Simulation summary

## ordered MgSn0.5Ge0.5N2 in Pc, no. 7
optB86b-vdW results
hole effective mass (harmonic mean over directions): 0.531 mₑ

## B2 CoAl in Pm-3m, (110) surface, 18.1 Å film
DFT (PBE) results
D(E) averaged from about 0.2 eV below to about 0.2 eV above EF: 0.492 states/eV per atom

## Pt2AgZn in Pmmm, neutral Pt-on-Zn antisite, under +1% of biaxial strain in the (100) plane ({100} on the underlying tetragonal axes), 32-atom cell
r2SCAN meta-GGA results
D(E) averaged from about 0.4 eV below to about 0.4 eV above EF: 0.401 states/eV per atom

## ε-FeSi-type nickel monosilicide(001) slab, 8.9 Å film
DFT (PBEsol) results
E_vac − EF: 4.78 eV
observed: NiSi (Pnma): work function = 4.84 eV

## NiAs-type magnesium telluride in P63/mmc, no. 194
PBE+D4 results
computed direct gap Eg,dir: 2.048 eV
observed: MgTe (F-43m): band gap = 3.5 eV (quoted in the Experimental column of Table 1)

## SnO2 in P3121, (10-10) surface, 10.6 Å film
DFT (PBE) results
remark: doubtful: it includes the strain energy of another functional's geometry
surface energy σ: 0.20 J/m^2

## alpha-ferric fluoride, under +1.5% of biaxial strain in the (0001) plane
r2SCAN meta-GGA results
maximum site-projected spin moment: 4.007 Bohr magnetons
observed: unstrained FeF3 (rhombohedral, R-3c): ordered moment = 4.45 μB (for Fe, neutron diffraction)

## SnGe2S2O4 in P1, no. 1
DFT (PBEsol) results
ΔHf: -1.12 eV/atom

## half-Heusler ZrCoSb
DFT (PBEsol) results
average volume per atom: 18.2 Å^3/atom

## PbGeO4 in Cmmm, no. 65
SevenNet-0 (machine-learned potential) results
average volume per atom: 12.1 Å^3/atom

## intermetallic ZnPb(110) slab in Pm-3m, no. 221, 10.4 Å film
DFT (PBE) results
D(E) averaged from about 0.2 eV below to about 0.2 eV above EF: 0.447 states/eV per atom

## intermetallic Fe2Co2PtNi in P4/mmm, no. 123
DFT (PBEsol) results
magnetic moment: 1.71 Bohr magnetons per atom

## yttrium nickel silicide YNi2Si2 in I4/mmm, no. 139
r2SCAN meta-GGA results
D(E) averaged from about 0.2 eV below to about 0.2 eV above EF: 0.592 states/eV per atom

## ordered CoGe0.5Si0.5(001) slab in P21, no. 4, 4.5 Å film
DFT (PBE) results
remark: doubtful: it includes the strain energy of another functional's geometry
surface energy σ: 1.73 J/m^2

## MoSSe in Cm, sheet, 2 layers
r2SCAN+D3(BJ) results
hole effective mass (harmonic mean over directions): 1.202 mₑ

## ordered Ta0.5Nb0.5N in Pmm2, no. 25, carbon-on-nitrogen substitution (next to 2 Nb and 4 Ta), 6.25% C
DFT (PBEsol) results
remark: doubtful
D(E) averaged from about 0.4 eV below to about 0.4 eV above EF: 0.174 states/eV per atom